How well do first-principles methods describe 2H-BaCoO3?

Lattice constant a. Calculations give 5.626 Å with DFT-PBEsol and 5.657 Å with DFT (r2SCAN). Measurements give 5.652 Å (2H-BaNiO3 type), 5.65 Å (powder X-ray diffraction) and 5.645 Å (BaNiO3 type, X-ray diffraction).

Density. Calculations give 6.23 g/cm³ with r2SCAN+U+rVV10, 6.13 g/cm³ with r2SCAN+U, 6.22 g/cm³ with DFT (r2SCAN), 6.32 g/cm³ with r2SCAN+rVV10, 6.05 g/cm³ with DFT-PBE and 6.293 g/cm³ with DFT-PBEsol. In the lab it is 6.1 g/cm³ (BaNiO3 type).

Lattice constant c. Calculations give 4.705 Å with DFT (r2SCAN) and 4.705 Å with DFT-PBEsol. Experiment gives 4.752 Å (powder), 4.763 Å (hexagonal) and 4.75 Å (powder X-ray diffraction).